Computed values

When BaNi$_{2}$S$_{2}$ (space group I4/mmm, tetragonal) is calculated with PBE, the net moment is 0.0 μB/atom.

We ran PBEsol on Rb$_{3}$(OH)$_{3}$·2H$_{2}$O (space group Pm, monoclinic) and found that its density is 3.12 g/cm³.

When KBaMoF$_{6}$ (space group Cmcm, orthorhombic) is calculated with PBE, the net moment is 0.0 μB/atom.

We ran HSE06 on CrVO$_{4}$ (space group I4$_{1}$md, tetragonal) and found that its band gap by HSE06 is 1.23 eV. Measurements on CrVO4 (orthorhombic CrVO4-type (phase III), Cmcm) find a band gap of 2.62 eV (powder, 300 K, optical absorption).

We ran r²SCAN on SrAlSiN$_{3}$ (space group P2$_{1}$, monoclinic) and found that its density is 4.18 g/cm³, its energy above competing phases is 6 meV/atom and its cohesive energy is 5.54 eV/atom. Experiment gives SrAlSiN3 (orthorhombic, Cmc21) a density of 4.145 g/cm³ (calculated from X-ray cell).

When C14 HfFe$_{2}$ is calculated with r²SCAN, the volume is 15 Å³/atom.

We ran r²SCAN on La$_{2}$BiO$_{3}$Br$_{3}$ (space group Pmmn, orthorhombic) and found that its density is 6.43 g/cm³ and its cohesive energy is 5.13 eV/atom.

When MnFe$_{2}$B$_{3}$ (space group C2, monoclinic) is calculated with r²SCAN, the volume is 8 Å³/atom.

We ran r²SCAN on La$_{9}$Ni$_{2}$Te$_{8}$ (space group C2/m, monoclinic) (NM calculation) and found that its energy of formation is -1.6 eV/atom.

When BaMg$_{2}$Cd$_{6}$ (space group R$\bar{3}$m, rhombohedral) is calculated with r²SCAN, the net moment is 0.0 μB/atom.

When TlMnF4 (space group C2/c) is calculated with r²SCAN+rVV10, the energy of formation is -2.6 eV/atom.

We ran HSE06 on calcite LuBO3 (space group R-3c) and found that its computed band gap is 6.9 eV.

We ran r²SCAN+rVV10 on K$_{2}$NiCl$_{6}$ (space group P$\bar{3}$m1, trigonal) and found that its net moment is 0.0 μB/atom.

We ran PBE on Cu3FeS4 (space group I-42m) and found that its density is 4.37 g/cm³, its energy above competing phases is 16 meV/atom, its cohesive energy is 3.76 eV/atom and its states at Fermi level is 0.52 per eV per atom. As measured, Cu3FeS4 (idaite) has a density of 4.2 g/cm³ (specific gravity).

We ran r²SCAN on K$_{3}$LaSb$_{2}$ (space group P2$_{1}$/m, monoclinic) and found that its volume is 39 Å³/atom.

We ran r²SCAN+rVV10 on KVBr$_{3}$ (space group Pnma, orthorhombic) and found that its computed least direct gap is 2.43 eV.

When BaVO3 (space group P21/m) is calculated with r²SCAN+U, the largest atomic moment is 0.73 μB.

When LiOsWO$_{6}$ (space group P4$_{2}$nm, tetragonal) is calculated with r²SCAN+rVV10, the largest atomic moment is 1.16 μB, the magnetisation is 0.00 T and the lead of parallel spins over the best other order is -137 meV per magnetic atom.

We ran HSE06 on Na2ScInBr6 (space group C2/m) and found that its computed least direct gap is 2.23 eV.

When LiBrO$_{4}$ (space group P2/c, monoclinic) is calculated with rev-vdW-DF2, the energy of formation is -0.1 eV/atom.

When Li6CuFe2O10 (space group P-1) is calculated with r²SCAN+U, the volume is 11 Å³/atom.

We ran r²SCAN on Mn2GeP (space group P-6m2) and found that its density is 5.83 g/cm³, its energy above competing phases is 55 meV/atom, its cohesive energy is 3.79 eV/atom and its states at Fermi level is 0.42 per eV per atom.

We ran r²SCAN+rVV10 on AgRhSe$_{2}$ (space group R3m, rhombohedral) and found that its density is 7.47 g/cm³, its energy above competing phases is 60 meV/atom and its cohesive energy is 3.93 eV/atom.

We ran r²SCAN on Mn$_{4}$CoGa (space group Imm2, orthorhombic) and found that its energy of formation is -0.1 eV/atom.